SevenNet-0 (machine-learned potential) run on HgInGaTe4 (#82), Ge replacing In (Ge_{In}), 1 in every 5 substituted finished: substitution energy E_sub = 0.73 eV
LDA run on HfMoN2 (Pnnm), (100) surface, 5.0 Å film finished: DOS within ~0.2 eV of E_F = 0.787 states/eV per atom
PBEsol run on TaNbO5 (P2/m), P substituting for O (site 2 of 6), 1 in 20 finished: unit cell dimension a = 5.699 Å, b lattice parameter = 3.625 Å, length of lattice vector c = 12.10 Å, average distance from the dopant site to its 2 nearest neighbors = 2.478 Å, change in cell volume per atom = 2.678 %
r²SCAN run on CsSnI2Br perovskite (#123) finished: average electron effective mass = 0.09 m0
TPSS run on cubic perovskite caesium cadmium chloride finished: cell volume per atom = 30.0 Å³ per atom [measured: volume 28.12 Å³/atom (diffraction)]
r²SCAN run on ordered Sn0.875Si0.125 (#156), neutral vacancy on the Si sublattice (V_{Si}), in the silicon-rich limit, using a cell of 32 atoms (remark: doubtful) finished: defect formation enthalpy ΔH_f = 0.87 eV
PBE run on magnesium germanium phosphide (#122), neutral vacancy on the P sublattice (V_{P}), pure-element reservoirs, 32-atom supercell finished: defect formation enthalpy ΔH_f = 2.08 eV
SCAN run on Sc3InAl2N6 (#5), neutral Sc-on-Al antisite (Sc_{Al}) (site 2 of 2), 36-atom simulation cell finished: calculated largest E_g near the Fermi energy = 1.611 eV, calculated HOMO-LUMO gap = 1.611 eV
PBE+D3(BJ) run on bismuth oxytelluride(101) surface (#139), slab thickness = 11.3 Å finished: valence band maximum below the vacuum level = 4.09 eV
SevenNet-l3i5 (machine-learned potential) run on Lu2HgS4 (#227) finished: formation enthalpy = -1.53 eV atom⁻¹
r²SCAN run on ordered Si0.5Sn0.375Ge0.125 (#221) finished: bulk modulus K = 77 GPa
vdW-DF-cx run on shandite Co3Sn2S2 finished: max. atomic spin moment m_s = 0.332 μB [measured: ordered moment 0.3 μB (rhombohedral shandite, for Co, earlier transport measurements as cited)]
AM05 run on PdNiGeSi (#4), Pt replacing Ni (Pt_{Ni}), 1 in every 8 substituted finished: DOS within ~0.4 eV of E_F = 0.334 states/eV per atom
PBE run on Ta2NbAsO10 (#38) finished: formation enthalpy = -2.29 eV atom⁻¹
PBE0@PBE run on alpha-germanium monoselenide (#62), 2D sheet, 1 layer thick finished: calculated VBM–CBM gap = 2.20 eV [measured: GeSe (Pnma): band gap 1.26 eV (nanostructure, 4 layers, diffuse reflectance)]
rVV10 run on lead selenite (#11), 2D sheet, layer count 3 finished: cleavage energy = 1.02 J/m2
SevenNet-0+D3(BJ) (machine-learned potential) run on TiGeO4 (Cmmm), In substituting for Ge, 1 in 4 finished: substitution energy E_sub = 2.01 eV
PBE run on Ni3IrGe2Si2 (#107) finished: unit cell dimension a = 4.632 Å, length of lattice vector c = 9.808 Å
MS2 run on Pb2SnSiO6 (#148) (remark: doubtful: it includes the strain energy of another functional's geometry) finished: alloy formation enthalpy from the R3c parent compounds PbSnO3 and PbSiO3 = -20.06 meV/atom
PBE+D3(BJ) run on NbWS2Te2 (#156), Ta replacing Nb (Ta_{Nb}), doped with 11.1% tantalum (remark: doubtful: the cells may differ in a second way, such as a distortion that only some of them made, so their differences needn't come from the stated change) finished: unit cell dimension a = 3.393 Å, length of lattice vector c = 12.92 Å, average distance from the dopant site to its 3 nearest neighbors = 2.409 Å, change in cell volume per atom = 0.142 %
LDA run on ordered Mg0.25Zn0.75O (#156), neutral vacancy on the O sublattice (V_{O}) (site 4 of 4), pure-element reservoirs, 32-atom supercell finished: defect formation enthalpy ΔH_f = 4.45 eV
PBEsol run on vanadium dioxide(R), (001)-oriented surface, slab thickness = 4.2 Å finished: surface formation energy = 1.64 J/m2
PBE run on HfZrTi2O8 (#35), P replacing O (P_{O}) (site 2 of 4), doped with 3.12% phosphorus finished: net spin magnetisation per cell = 1 μB, max. atomic spin moment m_s = 0.794 μB
LDA run on CuSnO2 (P4mm), sheet, 3 layers (remark: doubtful) finished: DOS within ~0.2 eV of E_F = 0.415 states/eV per atom
WC run on Cd2SSe (P4/mmm), (110) surface, 11.0 Å film (remark: doubtful: it includes the strain energy of another functional's geometry) finished: surface formation energy = 0.30 J/m2
MACE-MPA-0 (machine-learned potential) run on Ti3NbCN3 (#8) finished: lowest zone-centre optic mode frequency (negative when imaginary) = 139.1 cm^-1
r²SCAN+rVV10 run on Ti4Si3Ge (Fmmm), Ga substituting for Ge, 1 in 4 (remark: doubtful: it includes the strain energy of another functional's geometry) finished: substitution energy E_sub = -0.09 eV
vdW-DF-C09 run on ReRu(10-10) surface (#166), slab thickness = 6.3 Å finished: DOS within ~0.2 eV of E_F = 0.990 states/eV per atom
PBE run on PdNiSi2, (010) thin film, slab thickness of about 11 Å, indexed in the ordered cell, Si atoms nearest the surface replaced with Sn finished: DOS within ~0.2 eV of E_F = 0.407 states/eV per atom
PBEsol run on ReMoW2S8, neutral vacancy on the S sublattice (V_{S}) (next to 1 Mo, 1 Re and 1 W) in a sheet, pure-element reservoirs, 36-atom supercell finished: defect formation enthalpy ΔH_f = 1.43 eV
HSE06@PBE run on tetragonal WO3 (P4/ncc) finished: calculated min. direct gap = 2.637 eV [measured: WO3 (P21/c): smallest direct gap 3.5 eV (direct optical gap, photoelectrochemical)]
BLYP run on LiAg2 (#10), neutral vacancy on the Li sublattice (V_{Li}), 24-atom simulation cell finished: DOS within ~0.4 eV of E_F = 0.260 states/eV per atom